Simulation summary

rutile platinum(IV) oxide; PBEsol; lowest optical phonon at the zone centre (negative if imaginary) -209.9 cm⁻¹
WC-type zirconium monotelluride; r2SCAN (remark: doubtful: it includes the strain energy of another functional's geometry); formation energy -1.05 eV per atom
fcc iridium, (001) in-plane biaxial strain of +3%; r2SCAN; resistivity times mean free path, ρλ (in the basal plane) 3.656 10⁻¹⁶ Ω m²; resistivity times mean free path, ρλ (along c) 4.143 10⁻¹⁶ Ω m²; energy relative to the unstrained cell 48.75 meV/atom; mean in-plane stress, positive in tension 17.62 GPa
half-Heusler LuPtSb [F-43m]; PBEsol; formation energy -1.18 eV per atom
TiAl3-type Ga3Ta; r2SCAN (remark: doubtful); mean Fermi velocity 3.872 10⁵ m/s
intermetallic AuPd2CuSn2 [P-3m1]; PET-MAD-S 1.6 (machine-learned potential); formation energy -0.21 eV per atom
Li3Si (lithium silicide) [Pm-3m]; AM05; volume 15.1 Å³ per atom
Ti2CGe MAX phase [P63/mmc]; r2SCAN; volume 13.3 Å³ per atom
intermetallic Cu3Bi2 [P-3m1]; PBE; volume 20.9 Å³ per atom
zinc-blende GaSb [F-43m], +1% biaxial strain in the (001) plane; PBE+SOC; energy relative to the unstrained cell 1.246 meV/atom; mean in-plane stress, positive in tension 0.726 GPa
intermetallic Ta3Ru2W [P4/mmm]; r2SCAN; volume 16.1 Å³ per atom
face-centered cubic aluminum, under uniaxial strain of +0.5% in the [110] direction; PBEsol; volume 16.2 Å³ per atom; vs lab value: unstrained Al (Fm-3m): volume = 16.60 Å³/atom (diffraction)
Li8S3Se [Pm-3m]; HSE06+D3(BJ); calculated band gap 4.01 eV
MoSiC2 [P-4m2]; SevenNet-0 (machine-learned potential); bulk modulus 188 GPa
LuNi2Si2 (lutetium nickel silicide) [I4/mmm]; SCAN (remark: doubtful: it includes the strain energy of another functional's geometry); formation energy -0.85 eV per atom
intermetallic HfPdPb [F-43m]; PBEsol (remark: doubtful: the gap is so narrow that the bands may be inverted); hole mass (harmonic mean over directions) 0.420 m_e
ZnSiN2 [R-3m], -1.6% biaxial strain in the (0001) plane; mBJ; electron effective mass 0.48 electron masses
Cs2NaYCl6 [Fm-3m]; LDA (remark: doubtful); hole mass (harmonic mean over directions) 1.505 m_e
BaCu2O2 (barium copper oxide) [I4/mmm]; PW91; volume 14.2 Å³ per atom; vs lab value: BaCu2O2 (I41/amd): volume = 16.48 Å³/atom (diffraction)
L12 Ga3Sc, (111) in-plane biaxial strain of -1.5%; PBEsol; lowest optical phonon at the zone centre (negative if imaginary) 131.5 cm⁻¹; resistivity from phonons at 300 K (in the basal plane) 11.83 μΩ cm; resistivity from phonons at 300 K (along c) 11.27 μΩ cm; electrons' mean free path at 300 K 9.045 nm
zinc-blende gallium(III) arsenide [F-43m], (001) in-plane biaxial strain of +1.5%; Tersoff (force field); energy relative to the unstrained cell 4.107 meV/atom; mean in-plane stress, positive in tension 1.900 GPa
yttrium dicarbide (YC2) [P6/mmm]; LDA (remark: doubtful); mean Fermi velocity 6.643 10⁵ m/s
AlB2-type yttrium diboride, +1.5% biaxial strain parallel to (10-10), zero out-of-plane strain; r2SCAN; phonon-limited resistivity at 300 K 16.0 μΩ cm; vs lab value: unstrained YB2 (P6/mmm): resistivity = 39 μΩ cm (300 K)
rock-salt hafnium monocarbide [Fm-3m], P = 8 GPa; PBE+SOC; density of states within about 0.2 eV of the Fermi level 0.130 states/eV per atom
calcium digermanide (CaGe2) [R-3m], same cell size and shape as CaSi2; PBEsol (remark: doubtful); Drude plasma energy (in the basal plane) 2.077 eV
AsB2N [P-4m2]; PBE+SOC; volume 9.7 Å³ per atom
intermetallic TaWVRu [F-43m]; MACE-MPA-0 (machine-learned potential); formation energy -0.12 eV per atom
rhombohedral aluminium carbide, P = 15 GPa; PBEsol; volume 10.6 Å³ per atom; vs lab value: Al4C3 (R-3m) at ambient pressure: volume = 11.42 Å³/atom (diffraction)
zinc-blende ZnSe [F-43m], (001) in-plane biaxial strain of +0.75%; PBEsol (remark: without LO-TO splitting); highest zone-center phonon 208 cm⁻¹; vs lab value: unstrained ZnSe (zinc blende, F-43m): highest zone-centre phonon = 205 cm⁻¹ (powder, 300 K, Raman scattering)
3R-copper(I) aluminate, P = 12 GPa; PET-OMat-S+D3(BJ) (machine-learned potential); mean lattice thermal conductivity at 300 K 71.86 W/(m K); lattice thermal conductivity across the c axis at 300 K 71.38 W/(m K); lattice thermal conductivity along the c axis at 300 K 72.84 W/(m K); mean lattice thermal conductivity at 300 K with a single isotope of each element 72.98 W/(m K); vs lab value: CuAlO2 (delafossite, R-3m) at ambient pressure: thermal conductivity = 3.5 W/(m K) (298 K)
MgCd2Te3 (magnesium cadmium telluride) [P3m1]; PET-OMAD-S (machine-learned potential); elastic constant C44 9.97 GPa; Poisson's ratio (Hill average) 0.361; longitudinal speed of sound in a polycrystal 3.245 km/s; transverse speed of sound in a polycrystal 1.515 km/s; elastic Debye temperature 156.9 K
TaWSi [P3m1]; r2SCAN; formation energy 0.25 eV per atom